{"formula": "tetragonal BaO2", "sg": "I4/mmm", "xc": "DFT (LDA)", "hole eff. mass (directional harmonic avg.) [m₀]": 2.916}
{"formula": "Hg4SeS3", "sg": "P-43m", "xc": "WC", "average volume per atom [Å3/atom]": 26.9}
{"formula": "Bi2O2Se", "sg": "I4/mmm", "case": "+1.5% biaxial strain in the (001) plane", "xc": "DFT-PBE", "CBM effective mass [m₀]": 0.16, "experiment": "unstrained Bi2O2Se (body-centred tetragonal, I4/mmm): electron mass 0.14 m_e (single crystal, in the basal plane, 10 K, ARPES)"}
{"formula": "3C-GaP", "case": "-2.25% biaxial strain in the (001) plane, other dimensions held", "xc": "GW (G0W0@PBE)", "calculated lowest direct band-gap energy E_dir [eV]": 3.153, "experiment": "unstrained GaP (F-43m): smallest direct gap 2.78 eV (298 K, at zone centre)"}
{"formula": "As2Mg3", "sg": "P-3m1", "case": "on the lattice of Mg3Sb2", "xc": "DFT-PBEsol", "average nearest-neighbor distance [Å]": 2.837, "⟨d⟩ from the As site to its 7 NNs [Å]": 2.944}
{"formula": "TeZn", "sg": "F-43m", "xc": "MACE-MPA-0 (machine-learned potential)", "average volume per atom [Å3/atom]": 29.9, "experiment": "volume 28.22 Å³/atom (diffraction)"}
{"formula": "B1 SrTe", "xc": "GW (G0W0@PBE)", "calculated lowest direct band-gap energy E_dir [eV]": 3.503, "experiment": "smallest direct gap 3.6 eV (optical spectroscopy)"}
{"formula": "Mo", "sg": "Im-3m", "case": "+0.8% biaxial strain in the (001) plane", "xc": "DFT (LDA)", "ab-plane ρ × λ [10⁻¹⁶ Ω m²]": 5.937, "c-axis resistivity–mean free path product [10⁻¹⁶ Ω m²]": 5.792}
{"formula": "2H-SiC", "sg": "P63mc", "case": "-0.8% biaxial strain in the (11-20) plane", "xc": "r2SCAN+D4", "strain energy E_s [meV atom⁻¹]": 2.611, "mean in-plane stress σ_∥ (positive = tensile) [GPa]": -4.809}
{"formula": "MoSi2C3", "sg": "P3m1", "xc": "PET-OMat-S (machine-learned potential)", "elastic stiffness constant C44 [GPa]": 84.35, "ν_VRH": 0.285, "polycrystalline longitudinal sound velocity [km s⁻¹]": 8.583, "transverse wave speed c_T in a polycrystalline solid [km s⁻¹]": 4.704, "Debye temperature (elastic) [K]": 697.1}
{"formula": "zincblende SZn", "sg": "F-43m", "case": "-1% biaxial strain in the (001) plane", "xc": "GW (G0W0@PBE)", "calculated E_gap [eV]": 3.39, "experiment": "unstrained SZn (sphalerite, F-43m): band gap 3.6 eV (at Γ)"}
{"formula": "α-AlLiO2", "sg": "R-3m", "case": "+1.6% biaxial strain in the (11-20) plane", "xc": "rigid-ion Morse (force field)", "average volume per atom [Å3/atom]": 8.1, "experiment": "unstrained AlLiO2 (P41212): volume 10.52 Å³/atom (diffraction)"}
{"formula": "OsSi", "sg": "Pm-3m", "xc": "revPBE", "average v_F [10⁵ m/s]": 8.535}
{"formula": "KICl2", "sg": "R-3m", "xc": "DFT-PBEsol", "average volume per atom [Å3/atom]": 31.4, "experiment": "KICl2 (P21/c): volume 33.47 Å³/atom (diffraction)"}
{"formula": "ordered Cd0.5Zn0.5S", "sg": "P-4m2", "case": "at 0.5 GPa", "xc": "DFT-PBEsol", "a [Å]": 3.922, "cell length c [Å]": 5.645, "D_calc [g/cm3]": 4.625, "average nearest-neighbor distance [Å]": 2.377, "minimum first-shell distance around S [Å]": 2.334, "first-shell S bond distance (max.) [Å]": 2.505}
{"formula": "CuIr", "sg": "P-6m2", "xc": "PET-OMAD-S (machine-learned potential)", "G_VRH [GPa]": 96.60, "Young's modulus (Voigt–Reuss–Hill average) [GPa]": 256.8, "elastic stiffness constant C11 [GPa]": 439.7, "elastic stiffness constant C12 [GPa]": 207.7, "elastic stiffness constant C13 [GPa]": 147.7, "elastic stiffness constant C33 [GPa]": 382.7}